Calculations on InGaAlN₃ in P3m1, No. 156 with DFT-PBE yield a formation energy of -0.45 eV atom⁻¹. With DFT-PBEsol, we obtain for wurtzite cadmium(II) sulfide in P6₃mc, No. 186 (+1.5% biaxial strain in the (0001) plane) a computed minimum direct band gap of 1.057 eV. In experiments on unstrained CdS (P63mc), the band gap is 2.45 eV (298 K). Calculations on YTlSe₂ in R3̄m, No. 166 with DFT (LDA) yield a computed energy band gap of 0.75 eV. Calculations on TaMo₅Pt₂ in P4̄m2, No. 115 with r2SCAN+rVV10 (remark: doubtful: it includes the strain energy of another functional's geometry) yield a formation energy of -0.18 eV atom⁻¹. Calculations on rock-salt sodium bromide in Fm3̄m, No. 225 (at 1.5 GPa) with DFT-PBEsol yield a lattice parameter along the a axis of 5.800 Å, a mass density of 3.502 g/cm^3, an average nearest-neighbour interatomic distance of 2.900 Å, a minimum first-shell coordination distance d_min of Br of 2.900 Å, a longest Br bond length in the first coordination shell of 2.900 Å and a volumetric strain of -5.728 %. Experimentally, NaBr (cubic, Fm-3m) at ambient pressure has a = 5.96 Å (single crystal) and a density of 3.2 g/cm³ (298 K). With PET-OMAD-S (machine-learned potential), we obtain for zinc silicon nitride (ZnSiN₂) in P3m1, No. 156 (+2% biaxial strain in the (10-10) plane) a strain energy of 9.259 meV atom⁻¹ and a ⟨σ∥⟩ (tension positive) of 6.895 GPa. With DFT-PBEsol, we obtain for Ge₃C in P4̄m2, No. 115 a bulk modulus of 102 GPa. Calculations on BeZnS₂ in P4̄m2, No. 115 with DFT-PBE (remark: without LO-TO splitting) yield a highest-frequency Γ mode without LO–TO splitting of 551 1/cm. Calculations on rock-salt scandium mononitride in Fm3̄m, No. 225 with RPBE yield a computed energy band gap of 0.00 eV. In experiments on it, the band gap is 0.9 eV. Calculations on BaCd2As2 in C2/m with PET-OMAD-S (machine-learned potential) yield a volume per atom of 26.8 Å3/atom. With DFT-PBEsol, we obtain for hexagonal titanium diboride (remark: doubtful) a phonon contribution to the basal-plane electrical resistivity at 300 K of 5.999 μΩ·cm and an e-ph resistivity at 300 K (I ∥ c) of 7.565 μΩ·cm. As measured, TiB2 (P6/mmm) has a resistivity of 7.4 μΩ cm (polycrystal, 99% dense, 298 K, four-point ac impedance) and a resistivity of 6.5 μΩ cm (single crystal, along c, 293 K). With PBEsol+D3, we obtain for LaOCl in P4/nmm (at 4.5 GPa) an electron effective mass m* of 0.60 mₑ.